Crystal, Space group, System, Method, Remark, Result, measured
HfTiMoPd, P4mm, -, PBEsol, -, "c13 118.8 GPa; c33 273.9 GPa; c44 50.96 GPa; ν_H 0.345; speed of sound (longitudinal, polycrystalline) 4.842 km s⁻¹; polycrystalline transverse sound velocity 2.356 km s⁻¹", -
CaScTiPt2, I-4m2, -, PET-OMAD-S (machine-learned potential), -, "c44 23.80 GPa; ν_H 0.384; speed of sound (longitudinal, polycrystalline) 4.031 km s⁻¹; polycrystalline transverse sound velocity 1.752 km s⁻¹; Debye temperature from elastic wave velocities 214.5 K", -
Hf2RhAl3, R-3m, -, PBEsol+DMFT, -, calculated bandgap 0.0 eV, -
TaRhAl, Imma, using the TaCuAl cell parameters, MACE-MPA-0 (machine-learned potential), without LO-TO splitting, maximum zone-center phonon frequency (no LO-TO splitting) 522 cm-1, -
Cr₃MnGa₂, P4mm, -, r²SCAN, without LO-TO splitting, maximum zone-center phonon frequency (no LO-TO splitting) 397 cm-1, -
TiMoS3Se, P3m1, +0.75% uniaxial strain along [11-20], PBEsol+DMFT, -, largest local d moment surviving at long times in the paramagnet 0.063 μ_B; largest instantaneous d-electron local moment 1.752 μ_B; m*/m_band 1.093, -
double perovskite Ba2ScNbO6, Fm-3m, at 8 GPa, PET-OMat-S (machine-learned potential), -, Tr(κ_L)/3 at room temperature 7.506 W/m·K; average lattice thermal conductivity of the isotopically pure crystal at room temperature 7.528 W/m·K, -
HfPtS₃Te, P3m1, -, PBEsol, -, density of states N(E) averaged over approximately E_F ± 0.2 eV 0.168 states/eV per atom, -
Sb₂S₂Se, R3̄m, -, LDA, doubtful: it relaxed to a cell whose proportions differ from the given one's by over 8%, c44 43.97 GPa; ν_H 0.240, -
SrCaNi₂Zn, Imm2, -, r²SCAN, -, crystal density 5.044 g/cm^3; average nearest-neighbor distance 2.694 Å; a-axis lattice constant 4.193 Å; lattice parameter b 5.365 Å; c 9.088 Å; average of the 10 shortest interatomic distances from the Ni site 2.870 Å, -
Sn₅GeSi₄, Imm2, -, LDA, -, mean atomic volume 26 Å³ per atom, -
TiNi5, Cmmm, -, MACE-MPA-0 (machine-learned potential), -, mean atomic volume 12 Å³ per atom, -
B2 PdAl, -, applied [110]–[001] shear of +1.12%, AM05, without LO-TO splitting, maximum zone-center phonon frequency (no LO-TO splitting) 252 cm-1, -
GaB2N2As, P3m1, -, rVV10, -, lowest zone-center optical phonon frequency (negative if imaginary) -112.4 cm-1, -
SnPbSi₂CGe₃, Cm, -, LDA, doubtful: it includes the strain energy of another functional's geometry, formation energy referenced to the Cm phases of Sn₂Si₂CGe₃ and Pb₂Si₂CGe₃ 14.79 meV per atom, -
ZnAlPO, Pca21, -, PBEsol, -, low-frequency dielectric constant 13, -
TiAl3-type TaPd₃, -, -, TM, -, mean atomic volume 15 Å³ per atom, volume 15.01 Å³/atom (diffraction)
CsCuS, P6₃/mmc, -, PBEsol, doubtful, direction-averaged optical dielectric constant 7.281; mean long-wavelength refractive index 2.698, -
C₂INO, P1̄, -, HSE06+D3, -, a-axis lattice constant 4.400 Å; lattice parameter b 7.177 Å; c 7.990 Å; crystal density 2.615 g/cm^3; average nearest-neighbor distance 1.360 Å; d_min(C–first shell) 1.154 Å, -
rock-salt boron nitride, -, -, B1WC, -, calculated bandgap 2.5 eV, "BN (hexagonal, P63/mmc): band gap 5.96 eV (indirect)"
PbGe₃C₂, P3m1, at 5 GPa, PBEsol, without LO-TO splitting, maximum zone-center phonon frequency (no LO-TO splitting) 692 cm-1, -
MgCd₂ZnTe₄, I4̄, -, PBEsol, -, calculated smallest valence-to-conduction band gap at the same k-point 1.174 eV, -
TaCu₂Al₃, P4mm, -, PBEsol, without LO-TO splitting, maximum zone-center phonon frequency (no LO-TO splitting) 304 cm-1, -
Sr2ZnPBi, P21/m, -, PBEsol, doubtful: the gap is so narrow that the bands may be inverted, directionally averaged hole effective mass (harmonic mean) 0.065 m0, -
Eu₄Sb₂O, I4/mmm, -, r²SCAN, -, density of states N(E) averaged over approximately E_F ± 0.2 eV 0.425 states/eV per atom; spin polarisation near the Fermi level 99.34 %; maximum local spin moment 6.585 μ_B, -
MgZnCd₅O₇, Cm, -, r²SCAN+D4, -, CBM effective mass 0.12 m0, -
potassium hexafluorophosphate, R3̄, -, optB88-vdW, -, mean atomic volume 13 Å³ per atom, KPF6 (Pa-3): volume 14.32 Å³/atom (diffraction)
InAlO₃, R3m, -, PBEsol+D3(BJ), -, ΔH_f -2.4 eV atom⁻¹, -
Co₃Si, P6₃/mmc, "(101̄0) biaxial strain, ε = +3%", PET-MAD-S 1.6 (machine-learned potential), -, lowest zone-center optical phonon frequency (negative if imaginary) 38.95 cm-1, -
Cs₂Sn₂PSb, P3m1, -, PBEsol, -, CBM effective mass 0.42 m0, -
WIrO₄, Cmmm, -, CHGNet 0.3.0 (machine-learned potential), doubtful: it relaxed to a cell whose proportions differ from the given one's by over 8%; without LO-TO splitting, maximum zone-center phonon frequency (no LO-TO splitting) 567 cm-1, -
strontium orthoplumbate, P2₁/m, at 4 GPa, HSE06, -, calculated smallest valence-to-conduction band gap at the same k-point 3.137 eV, "Sr2PbO4 (orthorhombic Pbam) at ambient pressure: band gap 1.75 eV (powder, 300 K, UV-Vis diffuse reflectance)"